YbPtGe (Pnma): calculated and measured properties

Net moment. Calculations give 0 μB/atom with DFT-r2SCAN and 0 μB/atom with r2SCAN+rVV10. In the lab it is 0.1833 μB (saturation moment per atom, single crystal, along b, magnetization at 2 K), 0.3667 μB (saturation moment per atom, single crystal, along c, magnetization at 2 K) and 0.5 μB (saturation moment per atom, single crystal, along a, magnetization at 2 K).

Band gap. Calculations give 0.00 eV with HISS, 0.00 eV with DFT-r2SCAN, 0.00 eV with r2SCAN+rVV10, 0.00 eV with DFT-HSE06, 0.00 eV with r2SCAN+D3(BJ)-ATM and 0.00 eV with DFT-PBEsol. In the lab it is 0 eV (a metal, no gap).